DFT results

aluminum orthotantalate(001) slab (space group P2/c), 9.8 Å thick film by DFT (LDA) -> calculated direct band gap 2.939 eV
orthorhombic tridymite (silicon(IV) oxide) (space group C222_1), (110) slab, 13.1 Å thick film by DFT (PBEsol) -> calculated direct band gap 1.706 eV [experimental value: bulk SiO2 (P42/mnm): optical gap 8.75 eV (single crystal, 290 K, optical absorption threshold)]
HfSnO4 (space group Cmmm) by HSE06@PBE -> calculated direct band gap 4.197 eV
Sb2Se3 (space group Pnma) by HSE06@PBE -> calculated direct band gap 1.242 eV [experimental value: smallest direct gap 1.22 eV]
Sr2Cl2BrI (space group R3m) by HSE06@PBE -> calculated direct band gap 5.189 eV
silver pertechnetate(001) slab (space group I4_1/a), 11.1 Å thick film by DFT (PBE) -> calculated direct band gap 1.756 eV
zinc monoselenide(110) slab, 6.0 Å thick film by DFT (LDA) -> calculated direct band gap 1.817 eV [experimental value: bulk ZnSe (cubic, F-43m): band gap 2.6 eV]
alpha-GeSe (space group Pnma), sheet, 2 layers by HSE06@PBE -> calculated direct band gap 1.405 eV [experimental value: GeSe (Pnma): smallest direct gap 1.52 eV (nanostructure, 4 layers, diffuse reflectance)]
galena (lead monosulfide), (001) slab, 5.9 Å thick film by hybrid DFT (HSE06) -> calculated direct band gap 2.169 eV [experimental value: bulk PbS (rocksalt, Fm-3m): smallest direct gap 0.41 eV (300 K, direct)]
cubic rubidium hexaiodoplatinate(IV), (111) slab, 6.4 Å thick film by DFT (PBEsol) -> calculated direct band gap 0.947 eV [experimental value: bulk Rb2PtI6 (Fm-3m): optical gap 1.33 eV (powder)]
WTeSe (space group C2/m), 2D form, number of layers: 1 by PBE+D3(BJ) -> calculated direct band gap 1.399 eV
Zn3STe2(11-20) slab (space group P3m1), 6.2 Å thick film by HSE06@PBE -> calculated direct band gap 2.771 eV
Mg2CdZnO4(11-20) slab (space group P3m1), 6.7 Å thick film by PBEsol+D3 -> calculated direct band gap 1.633 eV
PbSn3O4 (space group Amm2) by HSEsol -> calculated direct band gap 2.316 eV
zirconium(IV) silicate(110) slab (space group F-43m), 8.8 Å thick film by HSE06@PBE -> calculated direct band gap 2.796 eV
α-cristobalite-like CO2 (space group P41212), (001) surface, 12.7 Å film by DFT (PBE) -> calculated direct band gap 5.762 eV
monoclinic aluminum orthoniobate (space group C2/m) by PBE0@PBE -> calculated direct band gap 6.452 eV
NaInS2(11-20) slab (space group R-3m), 3.8 Å thick film by HSE06@PBE -> calculated direct band gap 3.541 eV
CdCl2 (space group R-3m), sheet, 5 layers by PBE0@PBE -> calculated direct band gap 5.655 eV [experimental value: bulk CdCl2 (R-3m): band gap 6.4 eV (single crystal, near-normal-incidence reflectance)]
magnesium monoxide(110) slab (space group F-43m), 4.9 Å thick film by HSE06@PBE -> calculated direct band gap 4.351 eV [experimental value: bulk MgO (Fm-3m): band gap 7.7 eV (direct, optical)]
Cd2ZnS2Se (space group Imm2) by PW91 -> calculated direct band gap 0.869 eV
BiSb3Te6 (space group Cm), 2D form, number of layers: 1 by PBE+D3(BJ) -> calculated direct band gap 0.944 eV [experimental value: bulk BiSb3Te6 (alloy, R-3m): band gap 0.17 eV (FTIR absorption edge)]
GeSn2S3Se3 (space group Cm), 2D form, number of layers: 2 by r²SCAN+rVV10 -> calculated direct band gap 0.695 eV
LaSO (space group Cmce) by r²SCAN+D3(BJ) -> calculated direct band gap 2.372 eV